At the BEEF-vdW level, ScHfSnN (space group P-6m2) shows an atomic volume of 17.0 Å³ per atom.
According to r²SCAN+SOC, Na2HgGeSe4 (space group I-42m) has an atomic volume of 24.6 Å³ per atom.
According to r2SCAN, YNiSi2 (space group Amm2) has an atomic volume of 19.1 Å³ per atom.
According to HSE06, Y2ScSi6 (space group P6/mmm) has an atomic volume of 18.3 Å³ per atom.
At the PBEsol level, Zr2ZnN (space group C2/m) shows an atomic volume of 15.7 Å³ per atom.
According to r2SCAN, Sc4GeSe2Te (space group P2/m) has an atomic volume of 21.9 Å³ per atom.
At the PBEsol level, Zr2AgAuZn2 (space group P-6m2) (at 5 GPa) shows an atomic volume of 16.6 Å³ per atom.
At the PBEsol level, Cu2In (space group Fd-3m) shows an atomic volume of 14.4 Å³ per atom.
According to r2SCAN, CdZnSSe (space group P3m1) has an atomic volume of 24.1 Å³ per atom.
At the PET-OMAD-S (machine-learned potential) level, Zr2S (space group P63/mmc) shows an atomic volume of 19.7 Å³ per atom.
As measured, unstrained Cu3AsS4 (Pmn21) has a volume of 18.46 Å³/atom (diffraction). At the r2SCAN level, enargite Cu3AsS4 (-0.5% isotropic strain within the (100) plane) shows an atomic volume of 18.0 Å³ per atom.
According to PBEsol, InB3N4 (space group P-43m) (at 3 GPa) has an atomic volume of 7.9 Å³ per atom.
According to SevenNet-l3i5 (machine-learned potential), double perovskite Cs2AgSbBr6 (space group Fm-3m) has an atomic volume of 36.7 Å³ per atom.
According to SCAN, CaMg3 (space group Fm-3m) has an atomic volume of 25.8 Å³ per atom.
At the AM05 level, Y2In2AlN5 (space group R-3m) shows an atomic volume of 12.4 Å³ per atom.
At the PBE0+SOC level, Li2GaAlSe4 (space group I-42m) shows an atomic volume of 23.0 Å³ per atom.
According to HISS, LaRh2Zn3 (space group P6/mmm) (+1% uniaxial strain along [1-100]) has an atomic volume of 17.7 Å³ per atom.
At the r2SCAN level, Ga2CS (space group I-42d) (-2.4% biaxial strain in the (100) plane) (remark: doubtful: two programs disagree under PBEsol) shows an atomic volume of 15.3 Å³ per atom.
According to SevenNet-l3i5 (machine-learned potential), NiAu7 (space group Fm-3m) has an atomic volume of 17.4 Å³ per atom.
At the HSE06 level, Zr6Cr3Ir2Pt (space group Cmmm) (remark: doubtful) shows an atomic volume of 18.0 Å³ per atom.
According to MS-B86bl, ordered Ba0.5Sr0.5Au (space group P4/mmm) has an atomic volume of 30.2 Å³ per atom.
At the r2SCAN level, Ba2Ag (space group R-3m) shows an atomic volume of 52.2 Å³ per atom.
In the lab, CsNbO3 (P21/c) shows a volume of 18.67 Å³/atom (diffraction). According to vdW-DF-cx, CsNbO3 (cesium metaniobate) (space group P4mm) has an atomic volume of 17.6 Å³ per atom.
According to rigid-ion Morse (force field), Sr2SnO4 (distrontium stannate) (space group Cmce) (at 5 GPa) (remark: doubtful) has an atomic volume of 14.4 Å³ per atom.
According to HSE06, BaSrLaRuO6 (space group R3) ([11-20] axis strained uniaxially by +1.5%) (remark: not the ground state) has an atomic volume of 15.2 Å³ per atom.
Experiment gives unstrained CdSe (P63mc) a volume of 28.05 Å³/atom (diffraction). At the Stillinger-Weber (force field) level, wurtzite CdSe (space group P63mc) (+2% biaxial strain in the (10-10) plane) shows an atomic volume of 28.4 Å³ per atom.
As measured, unstrained Pd3Sn (Pm-3m) has a volume of 15.61 Å³/atom (diffraction). According to LDA, L12 Pd3Sn (space group Pm-3m) (+3% isotropic strain within the (110) plane) has an atomic volume of 15.8 Å³ per atom.
According to r²SCAN+rVV10, In2Ga3NAs4 (space group R3m) (+1% isotropic strain within the (0001) plane) has an atomic volume of 22.4 Å³ per atom.
According to PBEsol0, NaAgLiSb (space group P63mc) (+0.5% isotropic strain within the (0001) plane) has an atomic volume of 21.5 Å³ per atom.
According to HISS, NbMoN (space group P4/nmm) has an atomic volume of 12.1 Å³ per atom.
At the optPBE-vdW level, W3MoS2Se6 (space group P3m1) (-0.75% isotropic strain within the (0001) plane) shows an atomic volume of 20.7 Å³ per atom.
According to r2SCAN, ordered Cd0.4Zn0.6O (space group Cm) ([100] axis strained uniaxially by +1.2%) has an atomic volume of 13.4 Å³ per atom.